First-principles data

According to DFT (PBEsol), NbAs (niobium arsenide) (space group No. 109) (+2.4% uniaxial strain along [001]) (remark: doubtful: the k-mesh, or the interpolation on it, may be too coarse) has a frequency of the lowest Γ-point optical mode (negative values denote imaginary frequencies) of 145.7 cm-1.
According to DFT (PBEsol), cubic Laves phase V$_{2}$Ta (on the lattice of HfV2) has a density of states N(E) averaged over approximately E$_{F}$ ± 0.2 eV of 1.450 states/eV per atom.
At the MACE-MPA-0 (machine-learned potential) level, CeO (cerium monoxide) (space group No. 160) (at 9 GPa) (remark: not the ground state; doubtful) shows a V/N of 18.0 Å³ per atom.
According to DFT-LDA, a 2D slab of BP (boron phosphide) has a theoretical E$_{g}$^dir of 0.806 eV.
At the GW (G0W0 from PBE) level, SrTiO3 (space group R3m) shows a theoretical bandgap energy of 3.44 eV. When SrTiO3 (perovskite) is measured, the band gap is 3.2 eV (n-type anode, band-gap light photon energy).
According to PET-OMat-S (machine-learned potential), ordered Ta$_{0.5}$Nb$_{0.5}$Co$_{2}$ (space group No. 187) has a Voigt–Reuss–Hill shear modulus of 98.00 GPa, a Young's modulus E in the Hill approximation of 254.1 GPa, a single-crystal elastic constant C11 of 369.8 GPa, a single-crystal elastic constant C12 of 138.7 GPa, a single-crystal elastic constant C13 of 126.9 GPa and a single-crystal elastic constant C33 of 348.8 GPa.
According to DFT (PBEsol), GeSi3C4 (space group R3m) (remark: doubtful: the k-mesh, or the interpolation on it, may be too coarse) has a density of states N(E) averaged over approximately E$_{F}$ ± 0.2 eV of 0.097 states/eV per atom.
At the DFT-LDA level, a 2D slab of SnZrS$_{4}$ shows an E$_{vac}$ − E$_{CBM}$ of 6.49 eV.
At the DFT (PBE) level, CdMg$_{2}$PI$_{2}$Cl (space group No. 123) shows a theoretical bandgap energy of 0.00 eV.
According to HSE06@PBE, K2Mg2SbBi (space group P4mm) has a theoretical E$_{g}$^dir of 1.352 eV.
At the MACE-MPA-0 (machine-learned potential) level, HfSi$_{3}$C$_{2}$Ge$_{2}$ (space group No. 8) shows a formation enthalpy of 0.04 eV atom⁻¹.
At the PBE+D3(BJ) level, TiSSe (space group No. 156) (on the lattice of ZrSSe) shows an average nearest-neighbor distance ⟨d$_{NN}$⟩ of 2.514 angstrom and a mean bond length between the Ti site and its 6 nearest neighbours of 2.543 angstrom.
At the DFT (PBEsol) level, In$_{7}$P$_{6}$As (space group No. 160) (-0.8% biaxial strain in the (0001) plane) shows a strain energy E$_{s}$ of 1.443 meV/atom and an avg. in-plane stress (+ = tension) of -1.108 GPa.
At the r2SCAN+rVV10 level, orthorhombic chromium monoboride (+1% uniaxial strain along [010]) shows a V/N of 8.2 Å³ per atom. In the lab, unstrained CrB (Cmcm) shows a volume of 8.55 Å³/atom (diffraction).
According to DFT (PBEsol), ordered Cd$_{0.5}$Zn$_{0.5}$O (space group No. 160) has a formation enthalpy of -1.20 eV atom⁻¹.
At the GW (G0W0 from PBE) level, ordered Sc$_{0.5}$Al$_{0.5}$N (space group No. 123) (+3% biaxial strain in the (100) plane, other dimensions held) shows a theoretical bandgap energy of 1.71 eV.
At the PET-OMat-S (machine-learned potential) level, SnNiAuBi (space group No. 156) shows a Voigt–Reuss–Hill shear modulus of 27.38 GPa, a Young's modulus E in the Hill approximation of 74.14 GPa, a single-crystal elastic constant C11 of 118.2 GPa, a single-crystal elastic constant C12 of 63.51 GPa, a single-crystal elastic constant C13 of 65.87 GPa and a single-crystal elastic constant C33 of 136.5 GPa.
At the PET-OMat-S (machine-learned potential) level, Sn$_{2}$CuCo (space group No. 187) shows a Voigt–Reuss–Hill shear modulus of 32.12 GPa, a Young's modulus E in the Hill approximation of 86.07 GPa, a single-crystal elastic constant C11 of 114.8 GPa, a single-crystal elastic constant C12 of 75.19 GPa, a single-crystal elastic constant C13 of 72.45 GPa and a single-crystal elastic constant C33 of 138.7 GPa.
At the vdW-DF-cx level, t-selenium (+0.8% biaxial strain in the (10-10) plane) shows a V/N of 24.4 Å³ per atom. As measured, unstrained Se (P3121) has a volume of 27.26 Å³/atom (diffraction).
At the PBE0@PBE level, Zn$_{5}$MgO$_{6}$ (space group No. 157) (+1% biaxial strain in the (10-10) plane) shows a theoretical E$_{g}$^dir of 3.533 eV.
At the DFT (PBE) level, AlGa$_{4}$In$_{3}$As$_{8}$ (space group No. 6) (+1% biaxial strain in the (001) plane) shows a maximum first-shell In–neighbour separation r$_{max}$ of 2.673 angstrom and an ε$_{zz}$ (z normal to the (001) plane) of -0.550 %.
At the RPBE+D4 level, zinc-blende AlAs (space group F-43m) (remark: without LO-TO splitting) shows a highest optical phonon frequency at Γ of 368 cm-1. When AlAs (F-43m) is measured, the highest zone-centre phonon is 363 cm⁻¹ (zinc blende, Raman).
According to DFT (PBEsol), Pb$_{2}$FeTaO$_{6}$ (lead iron tantalate) (space group No. 225) (+1% uniaxial strain along [111]) (remark: not the ground state) has a highest spin magnetic moment among all atomic sites of 4.003 Bohr magnetons and a longitudinal stress in uniaxial tension (+) or compression (−) of 2.052 GPa. As measured, unstrained Pb2FeTaO6 (alloy, R3m) has an ordered moment of 3.08 μB (for Fe, 10 K, neutron powder diffraction).
According to DFT (PBEsol), Zn$_{4}$SSe$_{2}$Te (space group No. 156) has a bulk modulus B$_{0}$ of 62 GPa.
According to DFT (PBE), Cd2Zn3O5 (space group Immm) (at 4 GPa) has a length of lattice vector a of 3.097 angstrom, a lattice parameter b of 4.191 angstrom, a c lattice constant of 18.14 angstrom, a mass per unit volume of 7.066 g/cm^3, an average nearest-neighbor distance ⟨d$_{NN}$⟩ of 2.069 angstrom and a mean bond length between the Cd site and its 8 nearest neighbours of 2.539 angstrom.
At the MACE-MPA-0 (machine-learned potential) level, NiCo$_{2}$Si$_{6}$ (space group No. 71) (+1.5% uniaxial strain along [001], other dimensions held) shows a strain energy E$_{s}$ of 2.767 meV/atom and a longitudinal stress in uniaxial tension (+) or compression (−) of 4.403 GPa.
According to DFT (PBE), Ti$_{2}$PbCaO$_{6}$ (space group No. 121) (remark: doubtful) has a CBM effective mass of 0.83 m0.
At the DFT (PBEsol) level, SnHfSrBaO$_{6}$ (space group No. 216) (remark: doubtful) shows an orientationally averaged effective hole mass (harmonic average) of 1.129 m0.
At the MS2 level, Ag2ZnSnH8 (space group P3m1) (remark: doubtful: it includes the strain energy of another functional's geometry) shows a formation enthalpy of 0.50 eV atom⁻¹.
At the DFT (PBE) level, WMg$_{6}$TeO$_{12}$ (space group No. 148) (on the lattice of Mg6TeSeO12) shows a theoretical E$_{g}$^dir of 3.628 eV.
According to r2SCAN meta-GGA, VNiSi (space group F-43m) has a V/N of 13.5 Å³ per atom.
According to optB88-vdW, rock-salt KCl (space group Fm-3m) (at 8 GPa) has a V/N of 24.5 Å³ per atom. As measured, KCl (Fm-3m) at ambient pressure has a volume of 31.08 Å³/atom (298 K, diffraction).